Compound	Space group	Case	measured	Theory	Result
TiNiGe	Pnma	(100) surface, 9.3 Å film	-	PBEsol	work function 2.97 eV
cadmium(II) chloride	R-3m	nanosheet, 3-layer-thick film	bulk CdCl2 (R-3m): band gap = 6.4 eV (single crystal, near-normal-incidence reflectance)	revPBE+D3(BJ)	calculated Eg (direct) 3.766 eV
aluminium arsenide	-	(10-10) surface slab, ≈14-Å-thick layer	-	LDA	CBM depth below vacuum 3.99 eV
CuAu-I ordered GaInAs2	-	Cd(Ga) center, 1/8 substitution	-	PET-OMat-S (machine-learned potential)	substitution energy 0.60 eV